Q: What does HSE give for VPb2O2F5 [#2]?
A: The theoretical maximum gap around the Fermi energy is 4.166 eV and the theoretical HOMO-LUMO gap is 4.166 eV.

Task: estimate the HSE result for copper aluminum diselenide [#84].
Answer: theoretical maximum gap around the Fermi energy 3.773 eV and theoretical HOMO-LUMO gap 3.773 eV
As measured, CuAlSe2 (chalcopyrite, I-42d) has a band gap of 2.7 eV (direct).

Q: What does HSE06+D3(BJ) give for Se substituting for O (next to 1 Mg and 3 Sn) in Mg3Sn2ZnO6 [Pm] (1 in 24)?
A: The theoretical maximum gap around the Fermi energy is 1.905 eV and the theoretical HOMO-LUMO gap is 1.905 eV.

Task: estimate the GGA-PBEsol result for a substitutional S impurity at the P site (site 4 of 4) in Al3In3P4As2 [#156] (1 out of 12).
Answer: theoretical maximum gap around the Fermi energy 0.431 eV and theoretical HOMO-LUMO gap 0.000 eV

Task: estimate the DD-r2SCANH result for Nb6Mg3O11 [#164].
Answer: theoretical maximum gap around the Fermi energy 1.478 eV and theoretical HOMO-LUMO gap 1.478 eV

Q: What does DD-RSH-CAM give for Se substituting for Mg in MgSiO3 post-perovskite [Cmcm] (1 in 6)?
A: The theoretical maximum gap around the Fermi energy is 5.194 eV and the theoretical HOMO-LUMO gap is 5.194 eV.
In the lab, undoped MgSiO3 (enstatite, Pbca) shows a band gap of 8.8 eV (300 K, normal-incidence specular reflectance).

Task: estimate the optB88-vdW+U+SOC result for cubic hafnium(IV) nitride.
Answer: theoretical maximum gap around the Fermi energy 0.938 eV and theoretical HOMO-LUMO gap 0.938 eV
Measurements on Hf3N4 (I-43d) find a band gap of 1.8 eV (cubic (c-Hf3N4)).

Task: estimate the HSE result for neutral Se on the Te site (site 3 of 3) in Sr6SeTe5 [#12] (calculated in a cell of 36 atoms).
Answer: theoretical maximum gap around the Fermi energy 2.576 eV and theoretical HOMO-LUMO gap 2.576 eV

Task: estimate the HSE result for a substitutional Ca impurity at the Nb site in rhombohedral potassium niobate (1 out of 7).
Answer: theoretical maximum gap around the Fermi energy 2.553 eV, theoretical HOMO-LUMO gap 2.198 eV, total magnetization of the cell 3 Bohr magnetons and maximum spin magnetic moment on a single atom 0.819 Bohr magnetons

Q: What does HSE give for AlGa6As6Sb [#160]?
A: The theoretical maximum gap around the Fermi energy is 0.472 eV and the theoretical HOMO-LUMO gap is 0.472 eV.

Q: What does r2SCAN+D3(BJ)-ATM give for a neutral Rb vacancy defect (site 1 of 3) in ordered Cs0.5Rb1.5CdSn [#6] (calculated in a cell of 32 atoms) (remark: doubtful: the moment doesn't fit the electron count, so bands are partly filled on this k-mesh)?
A: The theoretical maximum gap around the Fermi energy is 0.311 eV and the theoretical HOMO-LUMO gap is 0.000 eV.

Q: What does DD-RSH-CAM give for a neutral Al vacancy defect (site 2 of 2) in Al2Mg2CaN4 [#8] (calculated in a cell of 27 atoms) (remark: doubtful)?
A: The theoretical maximum gap around the Fermi energy is 1.755 eV.

Q: What does HSE12 give for ordered Hg0.25Zn0.75S0.75Se0.25 [#156]?
A: The theoretical maximum gap around the Fermi energy is 1.766 eV and the theoretical HOMO-LUMO gap is 1.766 eV.

Q: What does optB88-vdW give for InAl3As3Sb [C2]?
A: The theoretical maximum gap around the Fermi energy is 0.491 eV and the theoretical HOMO-LUMO gap is 0.491 eV.

Task: estimate the MS1 result for ordered BeHgS0.5Te1.5 [#25].
Answer: theoretical maximum gap around the Fermi energy 0.321 eV and theoretical HOMO-LUMO gap 0.321 eV

Q: What does r2SCAN+D3(BJ) give for a substitutional Na impurity at the Zn site in chalcopyrite zinc silicon phosphide (1 out of 8)?
A: The theoretical maximum gap around the Fermi energy is 1.202 eV and the theoretical HOMO-LUMO gap is 0.000 eV.
As measured, undoped ZnSiP2 (chalcopyrite, I-42d) has a band gap of 2.07 eV (pseudodirect).

Q: What does GGA-PBEsol give for a substitutional Ti impurity at the Cr site in a sheet of chromium triiodide (1 out of 8)?
A: The theoretical maximum gap around the Fermi energy is 0.894 eV and the theoretical HOMO-LUMO gap is 0.134 eV.

Q: What does HSE give for TiAg2K2S4 [#21]?
A: The theoretical maximum gap around the Fermi energy is 2.472 eV and the theoretical HOMO-LUMO gap is 2.472 eV.

Task: estimate the WC result for a substitutional Ta impurity at the Sn site in ilmenite-type zinc metastannate [#148] (with 12.5% tantalum).
Answer: theoretical maximum gap around the Fermi energy 1.339 eV and theoretical HOMO-LUMO gap 0.000 eV
As measured, undoped ZnSnO3 (R-3) has a band gap of 3.7 eV (powder, optical absorption).

Task: estimate the HSE result for Se substituting for As in In4AlP3As2 [Cm] (1 in 6).
Answer: theoretical maximum gap around the Fermi energy 1.087 eV and theoretical HOMO-LUMO gap 0.000 eV

Q: What does HSE give for Cr substituting for Nb in ferroelectric LiNbO3 [R3c] (1 in 8) (remark: doubtful)?
A: The theoretical maximum gap around the Fermi energy is 2.226 eV.
In experiments on undoped LiNbO3 (R3c), the band gap is 4.19 eV (ultraviolet reflectivity).

Task: estimate the HSE result for Au substituting for W in SrWO4 [C2/c] (1 in 4) (remark: doubtful).
Answer: theoretical maximum gap around the Fermi energy 1.476 eV

Task: estimate the r²SCAN result for AgCuAl2S4 [I-42m].
Answer: theoretical maximum gap around the Fermi energy 1.821 eV and theoretical HOMO-LUMO gap 1.821 eV

Task: estimate the HISS result for a substitutional Gd impurity at the Ta site in wolframite-type gallium tantalate (1 out of 4) (remark: doubtful: the cell isn't fully relaxed).
Answer: theoretical maximum gap around the Fermi energy 2.948 eV, theoretical HOMO-LUMO gap 2.663 eV, total magnetization of the cell 5 Bohr magnetons and maximum spin magnetic moment on a single atom 6.893 Bohr magnetons
Measurements on undoped GaTaO4 (P2/c) find a band gap of 4.61 eV (powder, diffuse reflectance).